Computed values

HSE06 gives Ca3Y2ScPt6 (C2, monoclinic) a volume of 21.9 Å³/atom. PET-OMat-S (machine-learned potential) gives In3Al4P7 (R3m, rhombohedral) a volume of 23.1 Å³/atom. PET-OMat-S (machine-learned potential) gives Ca3VO4 (P2/c, monoclinic) a volume of 13.2 Å³/atom. HSE06 predicts that SrLi4P2 (R-3m, rhombohedral) has a volume of 17.6 Å³/atom. MACE-MPA-0 (machine-learned potential) gives PtIn2 (Fm-3m, cubic) a volume of 22.7 Å³/atom. Experimentally, it has a volume of 21.48 Å³/atom (diffraction). BEEF-vdW predicts that ReMo2S5Te (Cm) has a volume of 20.4 Å³/atom. HSE06 gives TaPO5 (P4/nmm) a volume of 11.9 Å³/atom. In experiments on TaPO5 (P21/c), the volume is 14.08 Å³/atom (diffraction). LDA gives B2 PdCu (Pm-3m) (at 16 GPa) a volume of 11.8 Å³/atom. Experimentally, PdCu (Pm-3m) at ambient pressure has a volume of 13.34 Å³/atom (diffraction). PET-MAD-S 1.6+D3(BJ) (machine-learned potential) gives Hg2At3Br (Cm) a volume of 40.1 Å³/atom. rVV10 gives BaGe2Br6 (C2/m, monoclinic) a volume of 33.8 Å³/atom. mBEEF predicts that ordered Sr0.5Ca0.5Al (Amm2, orthorhombic) (remark: doubtful: it relaxed to a cell whose proportions differ from the given one's by over 8%) has a volume of 30.8 Å³/atom. rSCAN predicts that RbSbTe2 (R-3m) has a volume of 37.7 Å³/atom. r2SCAN gives Ga2Te3 (I41md) (-0.75% biaxial strain in the (001) plane) a volume of 35.3 Å³/atom. GFN1-xTB (tight binding) predicts that hcp Rh (P63/mmc, hexagonal) (under an applied pressure of 8 GPa) has a volume of 13.9 Å³/atom. Experiment gives Rh (Fm-3m) at ambient pressure a volume of 13.75 Å³/atom (diffraction). MACE-MPA-0 (machine-learned potential) predicts that Pd2Si (R-3m, rhombohedral) has a volume of 15.1 Å³/atom. Measurements on Pd2Si (P-62m) find a volume of 13.94 Å³/atom (diffraction). r2SCAN gives Cs4AuCuAs2 (C2/m, monoclinic) (under an applied pressure of 2 GPa) a volume of 32.8 Å³/atom.